First-principles data

compound  system  theory  lattice constant a [Å]  lattice constant b [Å]  lattice constant c [Å]  density [g/cm³]  mean distance to the nearest neighbour [Å]  shortest distance from Ni to its first shell of neighbours [Å]  observed
nisbite (NiSb₂)  (001) in-plane biaxial strain of +2.4%  PBE  5.346  6.522  3.799  7.577  2.602  2.602  NiSb2 (Pnnm): a = 5.17, b = 6.31, c = 3.83 Å (on the paper's own axes); unstrained NiSb2 (nisbite, Pnnm): density 8 g/cm³ (calculated from X-ray cell)